Compound; Space group; Method; Mean atomic volume [Å³ per atom]; experimental value
Ga3AlN4; Pmn21, #31; HSE06 hybrid DFT; 11.1; -
Mo2O3; R-3c, #167; r2SCAN+U; 12.0; -
MgAl10O16; Cm; r2SCAN meta-GGA; 9.3; -
CaFe3O5; Cmcm, #63; r2SCAN meta-GGA; 10.5; volume = 10.62 Å³/atom (diffraction)
Ca2HgZnS4; I-42m, #121; r2SCAN meta-GGA; 26.5; -
Bi12ZnO20 sillenite; -; r2SCAN meta-GGA; 15.6; -
Nb6Mo5Pt; Immm, #71; DFT (PBEsol); 16.3; -
Sc2Cu5Ga3; R-3m; r2SCAN meta-GGA; 14.7; -
KFeF4; Cmcm, #63; r2SCAN+U; 15.3; KFeF4 (Pmn21): volume = 15.11 Å³/atom (diffraction)
AgHgAsO4; Fdd2; r2SCAN meta-GGA; 14.4; -
GaSbS4; P2/m, #10; r2SCAN+rVV10; 21.4; -
Zr5CoIn3; P63/mcm, #193; r2SCAN meta-GGA; 21.4; -
Li2MgGeO4; Pmn21, #31; HSE06 hybrid DFT; 10.8; -
PrCu2Si2; I4/mmm, #139; r2SCAN+rVV10; 16.4; -
LaHfRh; P4/nmm; r2SCAN+rVV10; 24.0; -
HfSiS; P4/nmm, #129; r2SCAN+rVV10; 16.5; volume = 16.52 Å³/atom (diffraction)